First-principles data

Calculations on Pd3Au (Pmm2) with GGA-PBEsol (remark: doubtful) yield an average vF of 2.223 10⁵ m/s. Calculations on Zr6Al2GaC3 (C2/m) (-1% biaxial strain in the (001) plane) with r2SCAN meta-GGA yield a first-shell Zr bond distance (max.) of 2.294 angstrom and a strain component in the direction normal to (001) of 0.597 %. Calculations on LiYPtSn (F-43m) with PET-OMat-S+D3(BJ) (machine-learned potential) yield a mean atomic volume of 18 Å³ per atom. Calculations on Ca₂Rb₂H₄ClF (I4/mmm, no. 139) with PET-MAD-S 1.6 (machine-learned potential) yield a K0 of 28 GPa. Calculations on HfCu₂MgTe₄ (I4̄2m, no. 121) ((001) biaxial strain, ε = -1%) with GGA-PBEsol yield a mean atomic volume of 29 Å³ per atom. With r2SCAN meta-GGA, we obtain for InPdRuLi (F4̄3m, no. 216) a mean atomic volume of 15 Å³ per atom. Calculations on V₂ZrC (P6₃/mmc, no. 194) with r2SCAN meta-GGA yield a near-Fermi-level density of states (DOS, window half-width ≈ 0.2 eV) of 1.217 states/eV per atom. Calculations on ScSeF (P6₃/mmc, no. 194) with GGA-PBEsol (remark: doubtful) yield a one-third of the trace of the high-frequency dielectric tensor of 10.32, an average κL at room temperature of 2.669 W/mK, an in-plane (⊥ c) lattice thermal conductivity at room temperature of 2.550 W/mK, a phonon thermal conductivity along the c-axis at room temperature of 2.905 W/mK, a directionally averaged lattice thermal conductivity at room temperature without isotope scattering of 2.698 W/mK and a static refractive index n(0) averaged over directions of 3.213. Calculations on Bi₂Fe (I4/mcm, no. 140) with PBEsol+DMFT yield a largest screened d-shell local moment in the paramagnetic phase of 2.104 Bohr magnetons and a largest instantaneous d-electron local moment of 2.458 Bohr magnetons. With r2SCAN+SOC, we obtain for Nb2Pt (I4/mcm) a ΔEf of -0.5 eV/atom. With HSE06 hybrid DFT, we obtain for Cu₃Ni₂Pt (P6̄m2, no. 187) a K0 of 176 GPa. With HSE06 hybrid DFT, we obtain for Pd₂CaP₄ (I4/mmm, no. 139) (at the lattice parameters of BaPd₂P₄) a near-Fermi-level density of states (DOS, window half-width ≈ 0.2 eV) of 0.140 states/eV per atom. Calculations on AlN (F4̄3m, no. 216) with N12 yield a total (electronic + ionic) dielectric constant of 9. Measurements on AlN (F-43m) find a static permittivity of 8.07 (film, from the ellipsometric dielectric function). With HSE06 hybrid DFT, we obtain for Au₅Ta (C2/m, no. 12) a minimum optical phonon frequency ω_min at the Γ point (imaginary modes negative) of 57.47 cm⁻¹. With GGA-PBEsol, we obtain for Al₂YSc₂N₅ (R3m, no. 160) a ΔEf of -1.6 eV/atom. With r2SCAN meta-GGA, we obtain for alpha-SnS (Pnma, no. 62) (external pressure of 2 GPa) a calculated bandgap energy of 0.9 eV. Measurements on SnS (Pnma) at ambient pressure find a band gap of 1.06 eV (single crystal, 300 K, indirect, XPS and IPES). Calculations on TaCoIr2 (I-4m2) with GGA-PBEsol yield a K0 of 319 GPa. Calculations on PdLa₂Si (Amm2, no. 38) with SevenNet-0 (machine-learned potential) yield a mean atomic volume of 26 Å³ per atom. With PET-MAD-S 1.6 (machine-learned potential), we obtain for Cd2GeSe4 (I-4) a G_VRH of 16.94 GPa, an E_Hill of 43.50 GPa, an elastic modulus C11 of 51.30 GPa, an elastic modulus C12 of 33.69 GPa, an elastic modulus C13 of 23.78 GPa and an elastic modulus C33 of 41.92 GPa. With r2SCAN meta-GGA, we obtain for RuOs₃Se₈ (R3̄, no. 148) a K0 of 167 GPa. With r2SCAN meta-GGA, we obtain for zinc-blende CdSe (F-43m) (-3% uniaxial strain along [110]) (remark: without LO-TO splitting) a highest optical phonon frequency at Γ of 169 cm⁻¹. Experimentally, unstrained CdSe (zincblende, F-43m) has a zone-centre TO phonon of 169 cm⁻¹ (300 K). With GGA-PBEsol, we obtain for Ti2CoP (Amm2) an isotropic Poisson ratio (VRH) of 0.324, a polycrystalline longitudinal sound velocity of 6.932 km/s, a polycrystalline transverse sound velocity of 3.535 km/s and a Debye temperature ΘD from the average sound velocity of 496.4 K. With PET-MAD-S 1.6 (machine-learned potential), we obtain for V3InC2 (P63/mmc) a ΔEf of -0.5 eV/atom. With HSE06 hybrid DFT, we obtain for orthorhombic InYO₃ (external pressure of 1.5 GPa) a mean atomic volume of 13 Å³ per atom. When InYO3 (P63cm) at ambient pressure is measured, the volume is 13.86 Å³/atom (diffraction). Calculations on BiCa₂Sb₂ (Immm, no. 71) ((100) biaxial strain, ε = +1.2%) with PBEsol+D3(BJ) yield a near-Fermi-level density of states (DOS, window half-width ≈ 0.2 eV) of 0.405 states/eV per atom, a strain energy of 1.713 meV per atom and a half-trace of the in-plane stress tensor (compression negative) of 0.769 GPa. With HISS, we obtain for ordered MoGe₀.₅Sn₀.₅ (R3̄m, no. 166) a mean atomic volume of 22 Å³ per atom. With r2SCAN meta-GGA, we obtain for Cd₂ZnAl₃La₆ (Cmmm, no. 65) a density of 5.864 g/cc, a mean NN distance of 3.290 angstrom, a unit cell dimension a of 5.358 angstrom, a b of 16.08 angstrom, a unit-cell parameter c of 7.919 angstrom and a Cd–neighbour distance averaged over the 14 closest atoms of 3.578 angstrom. With HSE06 hybrid DFT, we obtain for PbS (P2₁/m, no. 11) (external pressure of 3 GPa) a minimum optical phonon frequency ω_min at the Γ point (imaginary modes negative) of 38.03 cm⁻¹. Calculations on Mo₄W₃Nb₂ (P3̄m1, no. 164) ((0001) biaxial strain, ε = +1%) with r2SCAN meta-GGA yield a mean atomic volume of 16 Å³ per atom. Calculations on GaInNa₂Te₄ (I4̄, no. 82) with r2SCAN meta-GGA yield a total (electronic + ionic) dielectric constant of 9. Calculations on InGa3Sb3As (Pmm2) (+1.5% uniaxial strain along [100]) with GGA-PBEsol yield a strain energy of 1.427 meV per atom and an axial stress under uniaxial loading (tensile positive) of 1.017 GPa. Calculations on MoNb₂TaP₄ (Pmm2, no. 25) with PET-OMat-S (machine-learned potential) (remark: without LO-TO splitting) yield a highest optical phonon frequency at Γ of 397 cm⁻¹.